{"compound": "GaTaO4", "space_group": "I41md", "method": "PBEsol", "m_e* [m_0]": 0.83}
{"compound": "BSi2P", "space_group": "I-42d", "method": "PBEsol on HSE06 bands + spin-orbit coupling", "mean mobility of electrons over crystal directions at 300 K [cm²/(V s)]": 896.2, "basal-plane component of the electron mobility tensor at 300 K [cm²/(V s)]": 1259, "electron mobility (∥ c, 300 K) [cm²/(V s)]": 170.2, "p-type carrier mobility at 300 K (orientational average) [cm²/(V s)]": 686.4, "μ_h in the basal plane at 300 K [cm²/(V s)]": 667.3, "hole drift mobility μ_p (∥ c, T = 300 K) [cm²/(V s)]": 724.6}
{"compound": "CoNbO3", "space_group": "R-3", "method": "LDA", "remark": "not the ground state", "largest local magnetic moment (spin contribution) [Bohr magnetons]": 1.946}
{"compound": "NbRuPdCu", "space_group": "Pmmm", "method": "AM05", "density of states N(E) averaged over approximately E_F ± 0.2 eV [states/eV per atom]": 0.268, "mean Fermi speed [10⁵ m/s]": 4.473}
{"compound": "Sr2Cd4AlInSi2", "space_group": "C2", "system": "at 1.5 GPa", "method": "HISS", "calculated energy gap [eV]": 0.00}
{"compound": "BaSrLuBiO6", "space_group": "F-43m", "method": "r2SCAN", "heat of formation [eV per atom]": -2.64}
{"compound": "ScGaAl2O6", "space_group": "R3m", "method": "r2SCAN", "heat of formation [eV per atom]": -3.02}
{"compound": "Ba2CrSbO6", "space_group": "Fm-3m", "system": "+0.75% biaxial strain in the (111) plane", "method": "PET-OMat-S (machine-learned potential)", "mean atomic volume [Å^3/atom]": 13.9}
{"compound": "YLu3Sb2Se2", "space_group": "Cm", "method": "r2SCAN", "density of states N(E) averaged over approximately E_F ± 0.2 eV [states/eV per atom]": 0.375}
{"compound": "ZrS2", "space_group": "R-3m", "measured": "ZrS2 (1T octahedral layered, P-3m1): band gap 1.68 eV", "method": "HISS", "calculated energy gap [eV]": 1.88}
{"compound": "HfAu4Zn3", "space_group": "P4/mmm", "method": "HSE06", "density of states N(E) averaged over approximately E_F ± 0.2 eV [states/eV per atom]": 0.336}
{"compound": "ordered Sc0.4In0.4Al0.2N", "space_group": "R-3m", "system": "at 1.5 GPa", "method": "optB88-vdW", "mean atomic volume [Å^3/atom]": 11.6}
{"compound": "scheelite LuNbO4", "method": "r2SCAN", "mean atomic volume [Å^3/atom]": 11.9}
{"compound": "Ta2Ti4CN2", "space_group": "C2", "method": "SevenNet-0 (machine-learned potential)", "minimum optical phonon frequency ω_min at the Γ point (imaginary modes negative) [cm-1]": 100.9}
{"compound": "LaYSeTe", "space_group": "R3m", "method": "HSE06", "minimum optical phonon frequency ω_min at the Γ point (imaginary modes negative) [cm-1]": 109.8}
{"compound": "Li2Ag2TiSe4", "space_group": "C222", "method": "HSE06", "remark": "doubtful: it includes the strain energy of another functional's geometry", "heat of formation [eV per atom]": -0.84}
{"compound": "AlP", "space_group": "P4_2/mnm", "method": "r2SCAN", "mean atomic volume [Å^3/atom]": 21.4}
{"compound": "In3AlP3As", "space_group": "Amm2", "system": "+2.4% biaxial strain in the (010) plane, other dimensions held", "method": "r2SCAN", "calculated energy gap [eV]": 0.96}
{"compound": "CsLiZrF6", "space_group": "P312", "method": "SCAN+rVV10", "mean atomic volume [Å^3/atom]": 18.0}
{"compound": "TiSiC2", "space_group": "R3m", "system": "at 1.5 GPa", "method": "r2SCAN", "calculated energy gap [eV]": 1.55}
{"compound": "Zr2N2Se", "space_group": "P6_3/mmc", "system": "at 8 GPa", "method": "HSE06", "remark": "without LO-TO splitting", "highest-frequency Γ mode without LO–TO splitting [cm-1]": 683}
{"compound": "B2 CoSi", "system": "+1% uniaxial strain along [001]", "method": "PBEsol", "mean atomic volume [Å^3/atom]": 10.4}
{"compound": "MgHfPtZn", "space_group": "F-43m", "method": "r2SCAN", "unit-cell edge length a [Å]": 6.463, "mass density [g/cc]": 11.40, "mean NN distance [Å]": 2.799, "smallest first-neighbour distance of zinc [Å]": 2.799, "largest Zn–ligand distance in the first coordination shell [Å]": 2.799}
{"compound": "Ca2SbN3", "space_group": "C2/c", "method": "PET-OMat-S+D3(BJ) (machine-learned potential)", "minimum optical phonon frequency ω_min at the Γ point (imaginary modes negative) [cm-1]": 126.3}
{"compound": "MoRh5", "space_group": "P-62m", "method": "r2SCAN+SOC", "mean atomic volume [Å^3/atom]": 13.9}
{"compound": "Lu2Y2GaN5", "space_group": "R-3m", "method": "optB88-vdW", "remark": "doubtful: the cell isn't fully relaxed", "m_e* [m_0]": 0.27}
{"compound": "AcZn2PN4", "space_group": "I-42m", "method": "PBEsol", "heat of formation [eV per atom]": -0.74}
{"compound": "ordered Cu2ZnSnSe3.5S0.5", "space_group": "P1", "system": "at 4.5 GPa", "method": "optB86b-vdW+U", "calculated energy gap [eV]": 0.22}
{"compound": "ordered In0.8Al0.2Sb0.6As0.4", "space_group": "Imm2", "system": "on the lattice of Ga4AlSb3As2", "method": "PBEsol", "minimum optical phonon frequency ω_min at the Γ point (imaginary modes negative) [cm-1]": -29.96}
{"compound": "ordered Hg0.2Zn0.8S0.2Se0.8", "space_group": "R3m", "system": "-0.5% biaxial strain in the (10-10) plane", "method": "HSE06", "mean atomic volume [Å^3/atom]": 23.5}
{"compound": "LaYSeP", "space_group": "R3m", "method": "r2SCAN", "electron-phonon resistivity at 300 K [micro-ohm cm]": 20.3}
{"compound": "Hf2SnGeO8", "space_group": "C222", "method": "SevenNet-l3i5+D3(BJ) (machine-learned potential)", "mean atomic volume [Å^3/atom]": 13.2}